Computed values

Compound & Symmetry & Case & expt. & Theory & Remark & Result \\
\hline
MgSiAs2O8 & Amm2, No. 38 & -1% strain applied along the [010] axis & - & TASK & - & mean electron mass 0.50 m_e \\
Ba2PbTiO6 & Fm-3m, No. 225 & - & - & HSE & - & theoretical smallest direct gap 3.048 eV \\
BaPbZr2O6 & P4/mmm & - & - & SCAN & doubtful: it includes the strain energy of another functional's geometry & energy of formation -3.18 eV/atom \\
InAgO & Cmme, No. 67 & - & - & GGA-PBEsol & - & density 7.363 g/cm³; mean distance to the nearest neighbour 2.151 Å; lattice constant a 6.763 Å; lattice constant b 8.676 Å; lattice constant c 3.669 Å; mean distance from the Ag site to its 2 nearest neighbours 2.103 Å \\
CdZn4S5 & R3m & +2.4% biaxial strain in the (0001) plane, other dimensions held & - & PET-OMAD-S (machine-learned potential) & - & energy relative to the unstrained cell 11.40 meV/atom; mean in-plane stress, positive in tension 3.585 GPa \\
CaNi4O8 & R-3m & -3.6% biaxial strain in the (0001) plane & - & GGA-PBE & - & net moment 0.14 μB/atom \\
Sn3C2Ge & Imm2 & - & - & vdW-DF-C09 & - & density of states within about 0.2 eV of the Fermi level 0.078 states/eV per atom \\
Hg2SeTe & P3m1 & - & - & GGA-PBE & doubtful & volume 33.9 Å³/atom \\
SnSi5C6 & Pm, No. 6 & - & - & PET-MAD-S 1.6 (machine-learned potential) & - & bulk modulus 196 GPa \\
Sc2O3 & R-3c & - & Sc2O3 (Ia-3): volume 11.80 Å³/atom (diffraction) & PET-OMat-S (machine-learned potential) & - & volume 12.0 Å³/atom \\
WMoSe4 & - & 2D sheet & - & GGA-PBEsol & - & electron affinity 3.77 eV \\
NiAs2 & C2/c, No. 15 & +1% strain applied along the [001] axis & - & PET-OMAD-S (machine-learned potential) & - & energy relative to the unstrained cell 1.199 meV/atom; uniaxial stress, positive in tension 2.302 GPa \\
InGaN2 & P3m1 & +2.4% uniaxial strain along [0001] & - & GGA-PBEsol & without LO-TO splitting & top optical phonon 627 cm-1 \\
Ta2O5 & Pmmn & - & Ta2O5 (Pmmm): volume 12.73 Å³/atom (diffraction) & GGA-PBE & - & volume 14.2 Å³/atom \\
As2STe2 & R3m & - & - & PET-OMAD-S+D3(BJ) (machine-learned potential) & - & bulk modulus 59 GPa \\
BaMoS4 & I4_1/a, No. 88 & - & - & GGA-PBEsol & doubtful & mean electronic relative permittivity 7.064; long-wavelength refractive index (mean over directions) 2.658 \\
W3MoSe7Te & P3m1 & - & - & GFN1-xTB (tight binding) & - & mean electron mass 0.64 m_e \\
ZrS2 & - & sheet & - & HSE & - & ionization energy 7.04 eV \\
Pb3HgS4 & R-3m, No. 166 & - & - & LDA & doubtful & mean electron mass 0.16 m_e \\
Li2CoGeO4 & P2/m & -1% uniaxial strain along [010] & - & GGA-PBEsol & - & longest distance from Ge to its first shell of neighbours 1.952 Å; mean transverse strain 0.243 % \\
LiBiO3 & C2/c, No. 15 & - & - & GGA-PBE & doubtful & hole mass (harmonic mean over directions) 2.953 m_e \\
LaSb5O12 & R-3m, No. 166 & under biaxial strain of +1.2% in the (0001) plane & unstrained LaSb5O12 (R-3m): volume 13.96 Å³/atom (293 K, diffraction) & GGA-PBEsol & - & volume 14.4 Å³/atom \\
Pb2SnHgTe4 & Imm2, No. 44 & - & - & r²SCAN & doubtful: it includes the strain energy of another functional's geometry & energy relative to the P4mm order -0.571 meV/atom \\
SnAl2SiO6 & P-6m2 & at 3 GPa & - & GGA-PBE & - & volume 11.2 Å³/atom \\
TiAgGe & I4/mmm & - & - & PET-OMat-S (machine-learned potential) & - & lowest optical phonon at the zone centre (negative if imaginary) 49.77 cm⁻¹ \\
Ge2Y2Te5 & P-3m1, No. 164 & - & - & RPBE & - & mean electron mass 0.53 m_e \\
Ga2AlInSb4 & Pmm2, No. 25 & - & - & GGA-PBE & - & longest distance from Ga to its first shell of neighbours 2.725 Å \\
Mg2Cd2SeTe3 & Pmmm, No. 47 & - & - & r²SCAN & - & energy of formation -0.76 eV/atom \\
CdMnO2 & R-3m & +1.2% biaxial strain in the (0001) plane & - & GGA-PBE & - & net moment 1.24 μB/atom \\
Eu2RuRhGe2 & Pmc2_1, No. 26 & - & - & PBE+U & - & largest spin moment on one atom 6.730 μB \\
FePt2Ni & P4/mmm, No. 123 & - & - & revPBE & - & net moment 1.18 μB/atom \\
NiFe & Fmmm, No. 69 & - & - & LAK & - & theoretical band gap 0.00 eV \\